DFT results

Q: What does DFT (r2SCAN) give for tetragonal Zn3SSe2 (I-4m2)?
A: The density is 4.939 g/cm³, the mean distance to the nearest neighbour is 2.400 Å, the lattice constant a is 3.943 Å, the lattice constant c is 16.70 Å and the mean distance from the Zn site to its 4 nearest neighbours is 2.414 Å.

Task: estimate the DFT (r2SCAN) result for orthorhombic NiSbO2 (C222_1) (+1% uniaxial strain along [100]).
Answer: density of states within about 0.2 eV of the Fermi level 0.117 states/eV per atom, spin polarisation near the Fermi level -65.48 %, largest spin moment on one atom 1.058 μB, energy relative to the unstrained cell 0.361 meV/atom and uniaxial stress, positive in tension 0.791 GPa

Task: estimate the DFT-PBEsol result for rhombohedral Zr2BiSb (R3m) (-2.25% uniaxial strain along [0001], other dimensions held).
Answer: lowest optical phonon at the zone centre (negative if imaginary) 112.6 cm⁻¹

Task: estimate the BLYP result for cubic CsCdCl3 (Pm-3m).
Answer: lowest optical phonon at the zone centre (negative if imaginary) 47.28 cm⁻¹

Q: What does PET-OMat-S (machine-learned potential) give for SrCaSc4O8 (F-43m) (+2.25% biaxial strain in the (110) plane)?
A: The volume is 14.4 Å³/atom.

Task: estimate the DFT-PBEsol result for orthorhombic ZrNi5 (Cmmm) (-0.8% uniaxial strain along [010]).
Answer: volume 11.9 Å³/atom

Task: estimate the r2SCAN+D3(BJ) result for orthorhombic CsK2LiCl4 (Cmmm).
Answer: volume 28.8 Å³/atom

Task: estimate the DFT (r2SCAN) result for orthorhombic TaTiCo4Al4 (Cmmm).
Answer: density of states within about 0.4 eV of the Fermi level 0.657 states/eV per atom, spin polarisation near the Fermi level -40.87 %, highest zone-centre vibration of the computed cell 347.6 cm⁻¹, largest spin moment on one atom 1.731 μB and energy of mixing from TiCo2Al2 and TaCo2Al2 in the I4/mmm structure -9.771 meV/atom

Q: What does hybrid DFT (HSE06) give for NbAuAl2 (P4/mmm) (+2% biaxial strain in the (100) plane)?
A: The density of states within about 0.2 eV of the Fermi level is 0.233 states/eV per atom, the mean Fermi velocity is 6.315 10⁵ m/s, the energy relative to the unstrained cell is 9.318 meV/atom and the mean in-plane stress, positive in tension is 4.599 GPa.

Task: estimate the DFT-PBEsol result for triclinic Ca2V2O7 (P-1) (+2% biaxial strain in the (001) plane, other dimensions held).
Answer: calculated smallest direct gap 2.828 eV
When unstrained Ca2V2O7 (P-1) is measured, the band gap is 2.67 eV (powder, UV-visible absorption edge).

Q: What does optB86b-vdW give for trigonal SrPbWO6 (P312)?
A: The calculated band gap is 1.39 eV.

Q: What does DFT (r2SCAN) give for hexagonal BaBi (P-62m)?
A: The volume is 46.0 Å³/atom.

Q: What does evGW0@r2SCAN give for monoclinic Cu2CdSiSeTe3 (Cm)?
A: The calculated band gap is 0.92 eV.

Task: estimate the PET-MAD-S 1.6 (machine-learned potential) result for tetragonal K2O (P4_2/mnm).
Answer: volume 25.5 Å³/atom
In the lab, K2O (Fm-3m) shows a volume of 22.22 Å³/atom (diffraction).

Q: What does hybrid DFT (HSE06) give for trigonal BaZnO2 (P3_121) (-3% uniaxial strain along [1-100])?
A: The calculated smallest direct gap is 3.932 eV, the energy relative to the unstrained cell is 4.512 meV/atom and the uniaxial stress, positive in tension is -2.851 GPa.

Q: What does SCAN+rVV10 give for trigonal LiInGeF6 (P312) (remark: doubtful: it includes the strain energy of another functional's geometry)?
A: The formation energy is -2.66 eV/atom.

Task: estimate the HSE12s result for Zr6Al3CN2 (C2/m) (remark: without LO-TO splitting).
Answer: highest zone-center phonon frequency 624 cm-1

Q: What does HSE03 give for tetragonal InGaAl2N4 (I-42m) (-1.2% biaxial strain in the (001) plane)?
A: The calculated band gap is 2.95 eV.

Task: estimate the r2SCAN+D3(BJ) result for monoclinic Au2N2C2SO (Pm) (+3% biaxial strain in the (001) plane, other dimensions held).
Answer: lowest optical phonon at the zone centre (negative if imaginary) 31.12 cm⁻¹

Task: estimate the DFT (r2SCAN) result for orthorhombic MgGeN2.
Answer: formation energy -0.73 eV/atom

Task: estimate the DFT-PBEsol result for trigonal BaGaPO (P3m1).
Answer: elastic Debye temperature 300.8 K

Task: estimate the SevenNet-l3i5 (machine-learned potential) result for BaY2O4 (Fd-3m).
Answer: formation energy -3.26 eV/atom

Task: estimate the GFN1-xTB (tight binding) result for InAl2P3 (Imm2).
Answer: volume 23.0 Å³/atom

Q: What does DFT-PBEsol give for CaCdAsH (P63mc) (+1.5% uniaxial strain along [11-20], other dimensions held)?
A: The energy relative to the unstrained cell is 1.367 meV/atom and the uniaxial stress, positive in tension is 1.477 GPa.

Q: What does PET-OMat-S (machine-learned potential) give for monoclinic Mn6Se4TeS (Cm)?
A: The formation energy is -0.34 eV/atom.

Task: estimate the r2SCANh result for B3PAsSb (P3m1).
Answer: calculated band gap 1.15 eV

Task: estimate the DFT (r2SCAN) result for HgBe2S2Se (R3m).
Answer: lowest optical phonon at the zone centre (negative if imaginary) 37.57 cm⁻¹

Task: estimate the DFT-PBEsol result for AuNiP (P4/nmm).
Answer: density of states within about 0.2 eV of the Fermi level 0.682 states/eV per atom, Drude plasma energy (mean over directions) 5.559 eV, Drude plasma energy (in the basal plane) 5.761 eV, Drude plasma energy (along c) 5.132 eV, resistivity times mean free path, ρλ (mean over directions) 8.761 10⁻¹⁶ Ω m² and resistivity times mean free path, ρλ (in the basal plane) 8.401 10⁻¹⁶ Ω m²

Q: What does r2SCAN+D3(BJ)-ATM+SOC give for rhombohedral LaZnSbN (R3m) (on the lattice of LaZnAsN)?
A: The density of states within about 0.2 eV of the Fermi level is 0.574 states/eV per atom and the mean Fermi velocity is 3.606 10⁵ m/s.

Task: estimate the DFT (r2SCAN) result for trigonal TiSi3C4 (P3m1) (+2.4% uniaxial strain along [0001]).
Answer: lowest optical phonon at the zone centre (negative if imaginary) 115.1 cm⁻¹, mean lattice thermal conductivity at 300 K 126.8 W/(m K), lattice thermal conductivity across the c axis at 300 K 167.0 W/(m K), lattice thermal conductivity along the c axis at 300 K 46.33 W/(m K) and mean lattice thermal conductivity at 300 K with a single isotope of each element 142.4 W/(m K)

Task: estimate the DFT-PBEsol result for rhombohedral ordered PbS0.5Te0.5 (R-3m).
Answer: volume 29.3 Å³/atom

Q: What does DFT-PBEsol give for hexagonal Co6ZnGaSn4 (P6/mmm)?
A: The density of states within about 0.4 eV of the Fermi level is 1.056 states/eV per atom, the spin polarisation near the Fermi level is -48.28 %, the shear modulus (Hill average) is 51.64 GPa, the Young's modulus (Hill average) is 138.2 GPa, the elastic constant C11 is 194.4 GPa and the elastic constant C12 is 143.2 GPa.